Simulation summary

With PBE+rVV10L, we obtain for rhombohedral ordered Hf0.5Zr0.5C (space group R-3m, rhombohedral) a mean density of states in a window of roughly ±0.4 eV centred on EF of 0.153 states/eV per atom.
With PBE+D3(BJ), we obtain for neutral interstitial lithium (Li_{i}) in β-tritin tetranitride (calculated in a cell of 28 atoms) a calculated E_gap (HOMO-LUMO) of 0.000 eV.
Calculations on an iodine substitutional on sulfur (IS) in cubic ordered LaSe0.75S0.25 (space group Pm-3m, cubic) (site fraction 1/4) with MACE-MPA-0 (machine-learned potential) yield a substitution energy E_sub of 1.9 eV.
As measured, Au (Fm-3m) has a mean surface energy of 1.4 J/m² (solid-vapor). Calculations on the (311) facet of gold (Au) (film thickness 11.1 Å) with PBE+D3(BJ) (remark: doubtful: it includes the strain energy of another functional's geometry) yield a surface energy γ of 1.6 J m⁻².
Calculations on a cobalt substitutional on palladium (CoPd) in orthorhombic PdNiSi2 (space group Pmn2_1, orthorhombic) (site fraction 1/8) with PBEsol yield a substitution energy E_sub of -0.3 eV.
Calculations on the (11-20) facet of rhombohedral BeSnAs2 (space group R3m, rhombohedral) (film thickness 3.9 Å) with LDA yield an ionisation energy of 5.4 eV.
Calculations on a neutral hafnium vacancy (VHf) (next to 5 C and 1 N) in tetragonal Hf3C2N (space group I4/mmm, tetragonal) (30-atom supercell, referenced to the pure elements) with optB88-vdW (remark: doubtful: it includes the strain energy of another functional's geometry) yield a formation energy E_f of 7.4 eV.
Calculations on a magnesium substitutional on indium (MgIn) in rhombohedral YInAlGaO6 (space group R3, rhombohedral) (site fraction 1/4) with PBE yield a M_tot per cell of 0.960 Bohr magnetons and a highest spin magnetic moment among all atomic sites of 0.071 Bohr magnetons.
With PBEsol, we obtain for a neutral aluminum antisite on the hafnium site (AlHf) (site 2 of 2) in rhombohedral Al4Hf3C6 (space group R-3m, rhombohedral) (52-atom supercell, referenced to the pure elements) a formation energy E_f of 4.0 eV.
With r2SCAN, we obtain for monoclinic ScIn2Al3Mg3O12 (space group Cm, monoclinic) (remark: doubtful) an orientationally averaged effective hole mass (harmonic average) of 2.363 m₀.
Measurements on Nb3Al (Pm-3n) find a formation enthalpy of -77 kJ/mol (powder, 298 K, Knudsen effusion vapour pressure). With SCAN, we obtain for Cr3Si-type triniobium aluminide (remark: doubtful: it includes the strain energy of another functional's geometry) an E_form of -0.2 eV per atom.
Calculations on monoclinic Cs4Hg2Te3S (space group Pm, monoclinic) with PBEsol yield a volumetric mass density of 5.084 g/cc, a nearest-neighbor distance averaged over all atoms of 2.994 Å, a lattice constant a of 8.508 Å, a cell parameter along the b axis of 4.906 Å, a unit cell dimension c of 10.55 Å and a conventional unit-cell parameter β of 90.63 deg.
Calculations on the (100) facet of β-manganese(IV) oxide (film thickness 11.1 Å) with SevenNet-0 (machine-learned potential) (remark: not the ground state) yield a surface energy γ of 1.0 J m⁻².
Calculations on a 2D sheet of rhombohedral AuInSe2 (space group R3m, rhombohedral) (2-layer slab) with PBE+D3(BJ) yield a nearest-neighbor distance averaged over all atoms of 2.581 Å, a vertical distance between the top and bottom atoms of 10.54 Å and an average layer spacing d_avg of 6.834 Å.
Calculations on a neutral tin vacancy (VSn) (4-fold site) in rhombohedral ZrTiPt2Sn2 (space group R3m, rhombohedral) (calculated in a cell of 24 atoms) with r2SCAN yield a calculated max. energy gap near EF of 0.465 eV and a calculated E_gap (HOMO-LUMO) of 0.000 eV.
In experiments on TaC (Fm-3m), the work function is 3.7 eV (in vacuum, approximate). Calculations on the (110) surface of rock-salt TaC (space group Fm-3m) (4.8 Å film) with PBEsol yield a WF of 4.3 eV.